At the GGA-PBE level, C at the N position in B1 aluminium nitride (12.5% C substitution) (remark: doubtful) shows a total spin magnetic moment of the cell of 0.163 μ_B and a maximum local spin moment of 0.046 μ_B. According to HSE06+D3(BJ), the (110) facet of 3C-carborundum in F4̄3m (15.4 Å film with H-terminated surfaces) has an ionization potential (IP) of 5.71 eV. At the PBE+rVV10L level, stishovite (SiO2) in P42/mnm (under -3.6% of biaxial strain in the (001) plane) shows a theoretical largest energy gap near the Fermi level of 5.612 eV and a theoretical energy of the lowest unoccupied state relative to the highest occupied state of 5.612 eV. As measured, unstrained SiO2 (P42/mnm) has an optical gap of 8.75 eV (single crystal, 290 K, optical absorption threshold). According to GGA-PBEsol, Bi substituting for Ti in a sheet of Ti3SnS8 (1 in 9) (remark: doubtful: it includes the strain energy of another functional's geometry) has a substitution energy E_sub of 3.83 eV. At the PBE+D3(BJ) level, a sheet of ordered InOCl₀.₅Br₀.₅ in Pmm2 (layer count 1) (remark: doubtful) shows an ionization potential (IP) of 7.41 eV. At the GGA-PBE level, the (010) facet of ordered Sb₂Se₁.₅Te₁.₅ in C2/m (4.1 Å slab) (remark: doubtful: it includes the strain energy of another functional's geometry) shows a surface energy of 0.14 J/m². At the PET-OMat-S (machine-learned potential) level, a neutral C monovacancy (next to 3 Nb and 3 Ta) in C₅HfNb₂Ta₂ in Cm (30-atom host supercell, chemical potentials taken from the elemental phases) shows an E_form of -0.17 eV. At the PBE+D3(BJ) level, S₄SnTi in C2/m shows a ΔEf of -0.91 eV atom⁻¹. At the LDA level, the (001) facet of monoclinic AlGaO₃ (11.0 Å slab) shows a surface energy of 2.39 J/m². According to PET-OMat-S (machine-learned potential), a neutral Nb monovacancy in NbC (columbium carbide) in F4̄3m (32-atom cell, C-rich growth conditions) has an E_form of 4.20 eV. At the rev-vdW-DF2 level, a sheet of IMoP in P6₃mc (layer count 1) shows a N(E) within ~0.2 eV of EF of 0.900 states/eV per atom. At the HSE level, the (110) facet of zinc-blende gallium monophosphide in F4̄3m (7.8 Å slab) shows a theoretical Eg^dir of 2.589 eV. When bulk GaP (zincblende, F-43m) is measured, the smallest direct gap is 2.78 eV (300 K). At the GGA-PBEsol level, Sb at the Ge position in A15 triniobium germanide (25% Sb substitution) shows a cell length a of 5.139 Å, a mean dopant-site bond length (CN = 12) of 2.926 Å and an atomic volume change ΔΩ/Ω0 of 2.128 %. According to r²SCAN, B at the C position (next to 3 Ti and 3 Zr) in C₃Ti₂Zr in P3̄m1 (substituted fraction x = 1/12) has a N(E) within ~0.4 eV of EF of 0.173 states/eV per atom. According to GGA-PBEsol, the (001) facet of PtSn₄ in Ccce (6.4 Å slab) has a N(E) within ~0.2 eV of EF of 0.461 states/eV per atom. According to GGA-PBE, K2NaAu3Sb2 in R-3m has a Γ-point frequency of the computational cell's topmost phonon branch of 193.2 1/cm. According to GGA-PBE, the (100) facet of TiSi2-type titanium digermanide (3.8 Å slab) has a N(E) within ~0.2 eV of EF of 0.669 states/eV per atom. According to optB88-vdW, a neutral W monovacancy in ordered Mo₀.₅W₀.₅S₀.₅Se₁.₅ in P3m1 (24-atom host supercell, chemical potentials taken from the elemental phases) (remark: doubtful: it includes the strain energy of another functional's geometry) has an E_form of 4.06 eV. At the GGA-PBE level, the (10-11) surface of trigonal Te in P3121 (5.3 Å film) shows a surface energy of 0.44 J/m². At the GGA-PBEsol level, the (0001) facet of ordered Hf₀.₂₅Zr₀.₇₅ in P6₃/mmc (7.6 Å slab) shows a theoretical band gap Eg of 0.00 eV. According to LDA, As at the Ge position in orthorhombic nickel monogermanide (substituted fraction x = 1/16) (remark: doubtful: it includes the strain energy of another functional's geometry) has a substitution energy E_sub of 0.00 eV. According to GGA-PBEsol, the (100) facet of GaIn₂NSb₂ in I4̄m2 (8.2 Å slab) has a N(E) within ~0.2 eV of EF of 0.177 states/eV per atom. According to PBE+D3(BJ), the (100) facet of AgCuIn₂S₄ in I4̄ (8.4 Å slab) has a theoretical Eg^dir of 0.806 eV. At the r2SCAN+rVV10 level, a sheet of PtS2 in P-3m1 (2 layers) shows a theoretical Eg^dir of 1.604 eV.